Within LAK, CrRh [P4/mmm] is found to have a computed bandgap energy of 0.00 eV.

Within PBEsol, InGaAl2P3As [Cm] is found to have an ε∞ (isotropic average) of 9.985 and a zero-frequency electronic refractive index (directional average) of 3.160.

Ba₃SrNb₂O₉ [#164] ((0001)-plane biaxial strain: +2.4%) was studied in HSE06+BSE, where its EB of the lowest-lying direct exciton equals 0.691 eV, its optical gap (lowest bright exciton) equals 3.798 eV and its BSE refractive index at 589 nm equals 2.220.

Within r²SCAN, InGaAs2 [R3m] is found to have a computed bandgap energy of 0.15 eV. Measurements on Ga0.5In0.5As (alloy, F-43m) find a band gap of 0.81 eV.

LaAuGe [#187] was studied in PBEsol, where its basal-plane ρλ equals 24.12 10⁻¹⁶ Ω m² and its ρλ product along [001] equals 12.92 10⁻¹⁶ Ω m².

Within PBEsol+SOC, Fr2TlGaCl6 [Fm-3m] (on the lattice of Fr2TlInCl6) (remark: without LO-TO splitting) is found to have a highest phonon wavenumber at q = 0 (without LO–TO splitting) of 261 cm-1.

Within PBEsol, V4In3 [P6/mmm] (remark: not the ground state; doubtful: the pseudopotential, basis or grid may have caused an error; without LO-TO splitting) is found to have a highest phonon wavenumber at q = 0 (without LO–TO splitting) of 369 cm-1.

FeBe3 [P4/mmm] (-0.8% uniaxial strain along [110]) was studied in MACE-MPA-0 (machine-learned potential) (remark: not the ground state), where its highest zone-center phonon frequency of the computed cell equals 591.1 cm-1, its energy difference ΔE with respect to the unstrained lattice equals 0.355 meV/atom and its σ (uniaxial, tension positive) equals -1.822 GPa.

Within AM05, Mg2CdC3N6 [C2/m] (remark: doubtful: it includes the strain energy of another functional's geometry) is found to have an enthalpy of formation of -0.36 eV per atom.

Within r²SCAN, ReNiPdSe₆ [#149] is found to have a D(E) averaged from about 0.2 eV below to about 0.2 eV above EF of 0.782 states/eV per atom.

Within PBEsol, Pb₃S₂Se [#63] (remark: doubtful) is found to have an electron effective mass of 0.51 m0.

SnGePb [#156] was studied in vdW-DF3-opt2, where its volume per atom equals 33.4 A^3/atom.

Within r²SCAN+D3(BJ), AuPS2 [Cm] is found to have a volume per atom of 21.6 A^3/atom.

Y3AsTe2 [P-3m1] (-0.75% biaxial strain in the (0001) plane) was studied in PBEsol, where its frequency of the lowest Γ-point optical mode (negative values denote imaginary frequencies) equals 85.53 cm-1.

AlB₄P₄Sb [#44] was studied in r²SCAN, where its shear sound speed (polycrystalline) equals 5.468 km s⁻¹ and its elastic-constant Debye temperature TD equals 735.7 K.

Within PBEsol, CsC [#189] is found to have a volume per atom of 30.3 A^3/atom.

Within HSE06, CsKWO₂F₄ [#8] is found to have a computed Eg (direct) of 4.622 eV.

Within HISS, NaLiCl₂ [#38] is found to have a computed bandgap energy of 7.10 eV.

ZrV2O [Cmmm] was studied in PBEsol, where its D(E) averaged from about 0.4 eV below to about 0.4 eV above EF equals 1.006 states/eV per atom, its spin polarization around the Fermi energy equals 2.37 %, its highest zone-center phonon frequency of the computed cell equals 523.5 cm-1 and its maximum spin magnetic moment on a single atom equals 0.145 μB.

Zr₂MnB₄ [#71] was studied in r²SCAN, where its D(E) averaged from about 0.4 eV below to about 0.4 eV above EF equals 0.434 states/eV per atom, its spin polarization around the Fermi energy equals 15.17 %, its highest zone-center phonon frequency of the computed cell equals 875.9 cm-1, its maximum spin magnetic moment on a single atom equals 3.328 μB and its energy of mixing ΔE_mix (reference states: Zr₃B₄ and Mn₃B₄, both in space group Immm) equals 204.1 meV/atom.

Within SevenNet-l3i5 (machine-learned potential), Ta2Ru [P4/mmm] is found to have an E − E(I4/mmm) of 81.63 meV/atom.

Within LDA, TaAu5 [C2/m] (-1.5% biaxial strain in the (001) plane) is found to have a D(E) averaged from about 0.2 eV below to about 0.2 eV above EF of 0.457 states/eV per atom and an average in-plane stress (tensile positive) of -3.376 GPa.

Within PBEsol, CuAg₃Si₂Se₆ [#1] (under 0.5 GPa pressure) is found to have a frequency of the lowest Γ-point optical mode (negative values denote imaginary frequencies) of 27.30 cm-1.

cubic BaZrO₃ (+1.5% shear deformation between [110] and [001]) was studied in r²SCAN+D3(BJ)-ATM (remark: without LO-TO splitting), where its highest phonon wavenumber at q = 0 (without LO–TO splitting) equals 508 cm-1. Experiment gives unstrained BaZrO3 (cubic perovskite, Pm-3m) a highest zone-centre phonon of 516 cm⁻¹ (single crystal, infrared reflectivity with Kramers-Kronig analysis).

V₄IrAu [#123] was studied in PET-OMat-S (machine-learned potential), where its enthalpy of formation equals -0.13 eV per atom.

Ba4AuGa [P4/mmm] was studied in HSE06, where its volume per atom equals 44.2 A^3/atom.

Within PET-OMat-S (machine-learned potential), SrCaCd2 [Amm2] is found to have a frequency of the lowest Γ-point optical mode (negative values denote imaginary frequencies) of 60.05 cm-1.

Within WC, CuPd [P3m1] (on the lattice of RhPd) is found to have a D(E) averaged from about 0.2 eV below to about 0.2 eV above EF of 0.621 states/eV per atom and a mean magnitude of the group velocity on the Fermi surface of 5.248 10⁵ m/s.

Within PET-OMat-S (machine-learned potential), W₂Nb₄C₅Si [#156] is found to have a volume per atom of 12.1 A^3/atom.

Within HISS, Ba₂SiGeSe₆ [#5] is found to have a computed bandgap energy of 2.85 eV.

Hf₂WNi [#123] was studied in HSEsol, where its computed bandgap energy equals 0.00 eV.

Within r²SCAN, CaRuNiGa2 [I-4m2] is found to have a length of lattice vector a of 4.170 Å, a c of 10.04 Å, a ρ of 6.453 g/cm³ and a mean distance to the closest neighbouring atom of 2.566 Å.